monazite-type SrSeO₄ by vdW-DF3-opt2 -> a 6.871 Å, lattice parameter b 7.352 Å, length of lattice vector c 8.665 Å, interaxial angle β 127.13 deg; vs expt.: b = 7.34 Å (single crystal, single-crystal X-ray diffraction, on the paper's own axes)
SrAuSi₃ in I4mm, No. 107 by LDA -> a 4.361 Å, length of lattice vector c 9.767 Å; vs expt.: a = 4.409, c = 9.947 Å
Cs₂HgCl₄ in Pnma, No. 62 by HSE06+D3 -> a 9.824 Å, lattice parameter b 7.445 Å, length of lattice vector c 13.206 Å; vs expt.: a = 9.814, b = 7.602, c = 13.42 Å (295 K, diffraction, on the paper's own axes)
columbite CoNb₂O₆ by B3LYP -> a 14.240 Å, lattice parameter b 5.803 Å, length of lattice vector c 5.084 Å; vs expt.: a = 14.134, b = 5.702, c = 5.038 Å (orthorhombic columbite, 2.5 K, Pbcn setting, diffraction, on the paper's own axes)
Cr₂AlC MAX phase in P6₃/mmc, No. 194 by r2SCAN0 -> a 2.978 Å, length of lattice vector c 13.337 Å; vs expt.: a = 2.86, c = 12.8 Å
SbSeI in Pnma, No. 62 by r2SCAN -> a 9.025 Å, lattice parameter b 4.169 Å, length of lattice vector c 10.816 Å; vs expt.: a = 8.708, b = 4.131, c = 10.422 Å (on the paper's own axes)
zircon GdVO₄ by PBEsol -> a 7.187 Å, length of lattice vector c 6.293 Å; vs expt.: a = 7.18, c = 6.33 Å (powder XRD)
tetragonal BiOCl in P4/nmm by BLYP (remark: it relaxed far from the starting structure) -> a 3.953 Å, length of lattice vector c 12.603 Å; vs expt.: a = 3.892, c = 7.376 Å (tetragonal, powder, XRD)
CsOs₂O₆ in Fd3̄m, No. 227 by r2SCAN0 -> a 10.099 Å; vs expt.: a = 10.149 Å (β-pyrochlore)
Nd₃Te₄ in I4̄3d, No. 220 by r2SCAN-L -> a 9.559 Å; vs expt.: a = 9.43 Å (Th3P4 type)
half-Heusler YNiSb by HSEsol -> a 6.256 Å; vs expt.: a = 6.312 Å (diffraction)
K₂CuNbS₄ in Fddd, No. 70 by r2SCAN -> a 5.547 Å, lattice parameter b 13.209 Å, length of lattice vector c 23.243 Å; vs expt.: a = 5.585, b = 13.132, c = 23.126 Å (diffraction, on the paper's own axes)